Simulation summary

Zn3PSb (space group No. 25); PBEsol; average DOS within approximately ±0.2 eV of the Fermi level: 0.178 states/eV per atom
BiInAg7Au (space group No. 6); MACE-MPA-0 (machine-learned potential); mean atomic volume: 20.7 A^3/atom
ordered CdI1.5Cl0.5 (space group No. 166), +1.6% biaxial strain in the (0001) plane; vdW-DF-cx (remark: doubtful); reciprocal of the direction-averaged inverse hole effective mass: 0.683 m₀
Tl2As2SnS6 (space group No. 147), -1.2% biaxial strain in the (0001) plane; PBE; reciprocal of the direction-averaged inverse hole effective mass: 1.278 m₀; E_strain: 2.223 meV/atom; average in-plane stress (tensile positive): -1.064 GPa
ZrGeSi2O8 (space group C2/m), at 6 GPa; r2SCAN; mean atomic volume: 9.2 A^3/atom
Ga8FeGd2 (space group No. 123); PBE+U; ΔE_f: -0.42 eV atom⁻¹
TiHfSr2O6 (space group No. 123), at 6 GPa; SevenNet-l3i5 (machine-learned potential); mean atomic volume: 12.8 A^3/atom
ordered Ta0.5Nb0.5C (space group No. 156); PBE; lattice parameter a: 3.169 Å; c-axis length: 15.52 Å; calculated density: 10.99 g/cc; mean distance to the closest neighbouring atom: 2.233 Å
Al4NiPt2Ir (space group No. 25); r2SCAN; average DOS within approximately ±0.2 eV of the Fermi level: 0.312 states/eV per atom
lithium metaniobate (LiNbO3) (space group No. 12); PBEsol; mean atomic volume: 11.9 A^3/atom [experimental value: LiNbO3 (R3c): volume 10.61 Å³/atom (293 K, diffraction)]
h-boron nitride, +1% biaxial strain in the (0001) plane; non-SCC DFTB+LJ (tight binding); electron effective mass m*: 0.60 m₀
silicon(IV) oxide (SiO2) (space group No. 15), -0.75% biaxial strain in the (001) plane; non-SCC DFTB (tight binding); mean atomic volume: 13.7 A^3/atom [experimental value: unstrained SiO2 (C2/c): volume 17.22 Å³/atom (diffraction)]
Cu5W (space group No. 167); r2SCAN; ΔE_f: 0.37 eV atom⁻¹
Ge2P2Te, isolated sheet, -1.2% biaxial strain in its plane; PBEsol; wavenumber of the lowest-lying optical phonon at the Brillouin zone centre (negative if imaginary): 15.52 cm-1
ordered Sn0.5Si0.5C (space group No. 115), +1.6% uniaxial strain along [100]; GW (G₀W₀@PBE); theoretical energy gap: 1.67 eV
ordered In0.75Ga0.25P (space group No. 215); PBE+D3(BJ)+SOC; electron effective mass m*: 0.05 m₀
rutile magnesium difluoride, +0.8% biaxial strain in the (001) plane; CHGNet 0.3.0 (machine-learned potential); mean atomic volume: 11.4 A^3/atom [experimental value: unstrained MgF2 (P42/mnm): volume 10.87 Å³/atom (diffraction)]
Al4ZrC4 (space group P-3m1), -3% uniaxial strain along [1-100]; PBE; average strain perpendicular to the loading direction: 0.708 %
Mo2YKO6 (space group No. 187); PBE; mean atomic volume: 13.5 A^3/atom
CaCdCl4, isolated sheet; HSE06@PBE; electron affinity (EA): 3.65 eV
CdI2, sheet, +1% biaxial strain in its plane; HSE06@PBE; ionization potential (IP): 6.93 eV
α-lithium metagallate (space group No. 166); PBE0@PBE; theoretical lowest direct bandgap: 6.645 eV [experimental value: LiGaO2 (Pna21): band gap 5.2 eV]
rubidium tantalate (RbTaO3) (space group No. 160); PBE; ΔE_f: -2.58 eV atom⁻¹
rutile germanium oxide (space group No. 136), +1% biaxial strain in the (001) plane; PBEsol; lattice parameter a: 4.470 Å; c-axis length: 2.870 Å; calculated density: 6.059 g/cc; mean distance to the closest neighbouring atom: 1.883 Å; minimum distance from Ge to its nearest neighbors: 1.883 Å; largest Ge–ligand distance in the first coordination shell: 1.941 Å [experimental value: unstrained GeO2 (rutile, P42/mnm): a = 4.403, c = 2.866 Å; unstrained GeO2 (tetragonal, P42/mnm): density 6.239 g/cm³ (298 K)]
GeBiSbTe4, isolated sheet; PBE (remark: doubtful); electron affinity (EA): 4.27 eV
ordered Hf0.25Zr0.75Si (space group No. 6), +1.2% shear strain between [100] and [010]; vdW-DF-cx; theoretical energy gap: 0.00 eV
ordered Mg0.75Zn0.25S (space group No. 12); r2SCAN; lattice parameter a: 12.10 Å; length of lattice vector b: 3.650 Å; c-axis length: 6.327 Å; calculated density: 3.217 g/cc; mean distance to the closest neighbouring atom: 2.566 Å; lattice parameter β (conventional cell): 99.92 degrees
Ag5Pt3 (space group No. 6); WC; theoretical energy gap: 0.00 eV
MnCdTe2 (space group No. 164), -3% uniaxial strain along [0001]; LDA; net magnetization: 1.04 μB per atom
Sn14Ni3Pr6 (space group No. 25); PBE; lattice parameter a: 4.596 Å; length of lattice vector b: 4.607 Å; c-axis length: 27.59 Å
2H-elemental silicon, +0.8% uniaxial strain along [0001]; LDA; reciprocal of the direction-averaged inverse hole effective mass: 0.265 m₀; E_strain: 0.793 meV/atom; σ_uniaxial (tensile > 0): 1.614 GPa [experimental value: unstrained Si (phase not stated): hole mass 0.16 m_e (smallest effective mass)]
c-zirconium oxide, at 4 GPa; PET-OMAD-S (machine-learned potential); wavenumber of the lowest-lying optical phonon at the Brillouin zone centre (negative if imaginary): 258.1 cm-1